Formula; Space group; Case; expt.; Theory; Remark; Calculated band-gap energy [eV]
wurtzite indium(III) phosphide; -; (11-20) face, film 8.4 angstroms in thickness; InP (P63mc): band gap 1.42 eV (nanostructure, 300 K, photoluminescence); DFT (PBE); -; 1.4
ordered ScTa₀.₅Nb₀.₅O₄; C2; -; -; HSE06 hybrid DFT; -; 4.9
PtCoOSe; R3m; (11-20) face, film 9.2 angstroms in thickness; -; DFT (PBEsol); -; 0.0
PtPdSi₂; Pmn2₁; (1 0 0) face, film 3.6 angstroms in thickness; -; DFT (PBE); -; 0.0
ordered In₀.₄Ga₀.₂Al₀.₄P; R3m; (11-20) face, film 8.0 angstroms in thickness; -; DFT (PBEsol); -; 1.3
Al; -; (311) film, about 11 Å thick, with Ti for the outermost Al; -; optB86b-vdW; -; 0.0
Sn₅ZnO₆; Pmm2; -; -; PBE0@PBE; -; 1.3
ordered Hf₀.₅Zr₀.₅O₂; P2₁/m; (0 1 0) face, film 3.6 angstroms in thickness; -; DFT (PBE); -; 3.6
ordered Mg₀.₅Cd₀.₅S; P3m1; (11-20) face, film 8.1 angstroms in thickness; -; HSE06@PBE; -; 3.5
Y2O2Te; I4/mmm; -; -; DFT (PBEsol); -; 1.0
ilmenite-type ZnSnO3; R-3; -; optical gap 3.7 eV (at an unstated temperature, by optical absorption); HSE06@PBE; -; 3.0
rutile germanium oxide; P4₂/mnm; (0 0 1) face, film 5.8 angstroms in thickness; bulk GeO2 (rutile, P42/mnm): band gap 4.68 eV; HSE06@PBE; -; 4.2
Mo3TlSe3; P63/m; (0001) surface, 11.2 Å film; bulk Mo3TlSe3 (P63/m): band gap 0 eV (a metal, no gap); WC; -; 0.0
magnesium silicon nitride; P3m1; (11-20) face, film 7.8 angstroms in thickness; bulk MgSiN2 (wurtzite-type superstructure, orthorhombic, Pna21): band gap 5.6 eV (powder, X-ray absorption and emission spectroscopy); PBE0@PBE; -; 3.7
Mo3WSe2Te6; -; sheet; -; DFT (PBEsol); -; 0.0
silver chromium disulfide; R3m; -; -; vdW-DF-cx; -; 0.5
SrAg₂Si₂; I4/mmm; (1 0 0) face, film 8.6 angstroms in thickness; -; DFT-LDA; -; 0.0
dicopper tin trisulfide; Cc; (0 1 0) face, film 5.7 angstroms in thickness; -; SCAN; doubtful: so small a gap may close between the k-points; 0.1
ordered Hg₀.₁₂₅Zn₀.₈₇₅Se₀.₁₂₅S₀.₈₇₅; Pm; -; -; DFT (PBE); -; 1.2
sodium hexafluorobismuthate; Fm-3m; (0 0 1) face, film 8.6 angstroms in thickness; -; HSE06@PBE; -; 5.4
CdGeBr6; R3; sheet, 2 layers; -; r²SCAN+D3(BJ); -; 1.8
galena (lead sulphide); Fm-3m; -; band gap 0.41 eV (cubic, 298 K); DFT (PBE); -; 0.5
ordered Si₀.₅Ge₀.₅O₂; P2₁; (1 0 0) face, film 4.3 angstroms in thickness; -; DFT (PBE); -; 4.6
HfZrTiSiO₈; I-4m2; -; -; GW (G₀W₀@PBE); -; 5.9